Calculated properties

r²SCAN run on Ag2NiAu [No. 123], at a pressure of 6 GPa (remark: doubtful: the average over energy may be far from the value at the Fermi level itself, and can even change the other way) finished: density of states within about 0.2 eV of the Fermi energy = 0.553 states/eV per atom
PET-OMAD-S+D3(BJ) (machine-learned potential) run on Ga2Al4P5As [No. 8] finished: G_Hill = 42.08 GPa, VRH Young's modulus = 108.1 GPa, νH = 0.285, Vickers hardness (empirical model) = 6.353 GPa, polycrystalline longitudinal elastic wave velocity vl = 6.539 km s⁻¹, polycrystalline shear wave velocity = 3.587 km s⁻¹
PET-OMAD-S+D3(BJ) (machine-learned potential) run on delafossite silver indium oxide [No. 166], biaxial ε∥ = -2%, (11-20) plane finished: mean atomic volume = 14.1 Å3/atom; vs observed: unstrained AgInO2 (R-3m): volume = 14.63 Å³/atom (diffraction)
r²SCAN run on Ge3Si2C [No. 156], biaxial ε∥ = +1%, (10-10) plane finished: mean atomic volume = 18.5 Å3/atom
sX-LDA run on GaAl5P5As [No. 156] finished: effective mass of electrons = 0.32 m_0
PET-OMat-S (machine-learned potential) run on Ta2TiSi3C6 [P3m1] finished: G_Hill = 79.25 GPa, VRH Young's modulus = 208.2 GPa, elastic tensor component C11 = 335.3 GPa, elastic tensor component C12 = 100.6 GPa, elastic tensor component C13 = 110.2 GPa, elastic tensor component C33 = 367.5 GPa
r²SCAN run on barium zincate (BaZnO2) [No. 152] finished: effective mass of electrons = 0.39 m_0
GGA-PBEsol run on Ti5Mo3 [P4/mmm] (remark: doubtful: it relaxed to a cell whose proportions differ from the given one's by over 8%) finished: density of states within about 0.4 eV of the Fermi energy = 1.480 states/eV per atom, highest Γ-point phonon frequency of the simulation cell = 275.2 1/cm